Relaxed structures from a DFT study of O on Sb's site in GaSb (F-43m)

They can include metastable forms and reference structures, such as a clean host or a free molecule. Learned potentials proposed many of the starting structures, and made any amorphous part.

A periodic cell (Ga27OSb26, charge -1), relaxed in r2SCAN+rVV10:
54
Lattice="9.157 0 -9.157 0 9.157 -9.157 9.157 9.157 0" pbc="T T T"
Ga 11.937 11.866 -18.06
Ga 9.431 9.394 -17.998
Sb 13.652 13.659 -16.882
Sb 16.854 16.856 -16.752
O 10.612 10.575 -16.73
Ga 11.883 9.394 -15.553
Ga 9.384 11.861 -15.507
Ga 15.2 12.221 -15.283
Ga 12.194 15.183 -15.275
Ga 6.089 9.139 -15.218
Ga 18.287 15.241 -15.224
Sb 10.666 7.699 -13.799
Sb 13.633 10.649 -13.828
Sb 7.663 10.695 -13.768
Sb 10.589 13.657 -13.815
Sb 16.761 13.687 -13.72
Sb 13.699 16.737 -13.742
Ga 12.182 12.221 -12.258
Ga 9.17 3.072 -12.154
Ga 12.202 6.139 -12.23
Ga 9.115 9.133 -12.202
Ga 3.08 9.151 -12.19
Ga 15.26 9.207 -12.203
Ga 15.244 15.236 -12.203
Sb 7.632 7.578 -10.661
Sb 13.737 7.651 -10.683
Sb 10.674 10.675 -10.701
Sb 7.644 13.749 -10.668
Sb 13.722 13.696 -10.683
Sb 10.769 4.507 -10.604
Sb 4.539 10.718 -10.633
Sb 16.875 10.661 -10.579
Sb 10.693 16.87 -10.586
Ga 3.064 6.099 -9.155
Ga 6.092 9.146 -9.182
Ga 6.137 3.069 -9.135
Ga 9.165 6.032 -9.149
Ga 15.285 6.144 -9.147
Ga 12.193 9.16 -9.146
Ga 9.158 12.193 -9.148
Sb 7.71 4.496 -7.551
Sb 10.677 7.603 -7.628
Sb 4.497 7.715 -7.628
Sb 7.608 10.678 -7.626
Sb 13.745 10.676 -7.625
Sb 10.674 13.738 -7.619
Ga 6.087 6.137 -6.113
Ga 9.163 9.16 -6.109
Ga 12.199 12.192 -6.101
Sb 4.566 4.592 -4.592
Sb 7.624 7.65 -4.569
Sb 10.677 10.678 -4.55
Ga 6.105 3.085 -3.054
Ga 9.169 6.145 -3.026
